DFT results

When KHfS2 (R-3m) is calculated with PBE, the V/N is 22 Å^3/atom.
We ran rev-vdW-DF2 on PtBr2 (Pnnm) and found that its V/N is 27 Å^3/atom.
We ran r2SCAN+rVV10 on Rb2PdAs2 (Cmcm) and found that its V/N is 30 Å^3/atom.
When SrPd2Al2 (I4/mmm) is calculated with r²SCAN, the V/N is 21 Å^3/atom.
We ran r²SCAN on Ba3Pd2Bi2S (P63/mmc) and found that its V/N is 32 Å^3/atom.
When KBeSb (P-6m2) is calculated with r²SCAN, the V/N is 28 Å^3/atom.
Experimentally, MgMnGe (P4/nmm) has a volume of 17.21 Å³/atom (diffraction). We ran r2SCAN+rVV10 on MgMnGe (P4/nmm) and found that its V/N is 17 Å^3/atom.
When Ti3N (P-31m) is calculated with r²SCAN, the V/N is 14 Å^3/atom.
We ran r2SCAN+rVV10 on NaCeBr5 (I-4) and found that its V/N is 34 Å^3/atom.
When AgI3 (C2) is calculated with r2SCAN+rVV10, the V/N is 37 Å^3/atom.
When AgAuI2 (I-42d) is calculated with r2SCAN+rVV10, the V/N is 34 Å^3/atom.
When K5(NO2)(OH)4 (P1) is calculated with HSE06+D3, the V/N is 15 Å^3/atom.
We ran r2SCAN+rVV10 on CsZr2Se4 (P21/m) and found that its V/N is 31 Å^3/atom.
Experiment gives K2O (Fm-3m) a volume of 22.22 Å³/atom (diffraction). When K2O (Pnma) is calculated with HSE06+D3, the V/N is 18 Å^3/atom.
When Na5AgTe3 (P3m1) is calculated with r2SCAN+rVV10, the V/N is 30 Å^3/atom.
When LiSc2CoC4 (Immm) is calculated with r²SCAN, the V/N is 11 Å^3/atom.